barium fluorochloride in P6$_3$/mmc was studied in r2SCAN0, where its computed band-gap energy equals 7.75 eV.
silver telluride in P$\bar{3}$m1 was studied in PBE, where its computed band-gap energy equals 2.51 eV. Experimentally, Ag2Te (P21/c) has a band gap of 0.06 eV.
CaMgCu$_2$As$_2$ in R$\bar{3}$m was studied in HSE06 with spin-orbit coupling, where its computed band-gap energy equals 0.26 eV.
Mg3AsP in P-3m1 was studied in HSE06, where its computed band-gap energy equals 1.70 eV.
brucite-type ferrous hydroxide was studied in r2SCAN+rVV10, where its computed band-gap energy equals 1.13 eV.
strontium metaphosphate in C2 was studied in DD-r2SCANH with spin-orbit coupling, where its computed band-gap energy equals 9.85 eV. As measured, SrP2O6 (amorphous) has an optical gap of 6.8 eV (VUV transmission edge).
CaEu$_2$SnS$_4$ in Cmmm was studied in HSE06, where its computed band-gap energy equals 1.28 eV.
Within HSE06, CrVO4-type thallium(III) phosphate is found to have a computed band-gap energy of 2.68 eV.
Within r2SCANh, LaBiO$_2$Cl$_2$ in P4mm is found to have a computed band-gap energy of 3.59 eV.
Within r2SCAN, Eu$_2$IrPd in Fm$\bar{3}$m is found to have a computed band-gap energy of 0.00 eV.
Ce3Y4O12 in P1 was studied in HSE06, where its computed band-gap energy equals 3.88 eV.
Within an optimally tuned hybrid with spin-orbit coupling, Rb$_2$CuTaS$_4$ in C2 is found to have a computed band-gap energy of 3.92 eV.
Within HSE06 with spin-orbit coupling, PbAl$_2$Te$_4$ in P4/nbm is found to have a computed band-gap energy of 1.18 eV.
Within HSE06, NaAg$_2$SI in Fmm2 is found to have a computed band-gap energy of 1.24 eV.
Within r2SCAN, CaZrGeO$_5$ in P$\bar{1}$ is found to have a computed band-gap energy of 4.53 eV.
SrCa2MgSn2 in I-42d was studied in HSE06, where its computed band-gap energy equals 1.00 eV.
Within HSE06, TlBiO$_2$ in I$\bar{4}$ is found to have a computed band-gap energy of 2.48 eV.
Ag$_3$Sb in Fm$\bar{3}$m was studied in r2SCAN, where its computed band-gap energy equals 0.00 eV. Measurements on Ag3Sb (phase not stated) find a band gap of 0 eV (metallic, no gap).
Li$_2$Hg$_3$S$_4$ in C2/m was studied in HSE06, where its computed band-gap energy equals 1.59 eV.
Within HSE06, InBr in Cmcm is found to have a computed band-gap energy of 1.21 eV. Experiment gives it a band gap of 2.13 eV (single crystal, 2 K, wavelength-modulated absorption).
CsNbN$_2$ in Fd$\bar{3}$m was studied in r2SCAN, where its computed band-gap energy equals 1.99 eV.
Within r2SCAN+rVV10, ZnBe$_2$CrN$_4$ in Pmn2$_1$ is found to have a computed band-gap energy of 1.60 eV.
double perovskite NaLaMgWO$_6$ in C2/m was studied in HSE06, where its computed band-gap energy equals 4.68 eV.
Rb2Pb3O7 in P2/m was studied in HSE06, where its computed band-gap energy equals 1.84 eV.
Fe$_7$Al in Im$\bar{3}$m was studied in PBE, where its computed band-gap energy equals 0.00 eV.
Within r2SCAN+rVV10, TlHgF3 in Cmcm (no spin) is found to have a computed band-gap energy of 2.04 eV.
Rb2Te5 in C2/m was studied in HSE06, where its computed band-gap energy equals 0.83 eV.
Ti$_3$Ni$_4$Be$_5$ in C2/m was studied in r2SCAN, where its computed band-gap energy equals 0.00 eV.
Within HSE06, NaLi4Cl5 in C2/m is found to have a computed band-gap energy of 7.38 eV.
Within PBEsol, Na$_2$LiSn in F$\bar{4}$3m is found to have a computed band-gap energy of 0.00 eV.
Pb$_2$BeF$_6$ in C2 was studied in PBE, where its computed band-gap energy equals 4.59 eV.
Al3RhO6 in R-3 was studied in HSE06, where its computed band-gap energy equals 3.80 eV.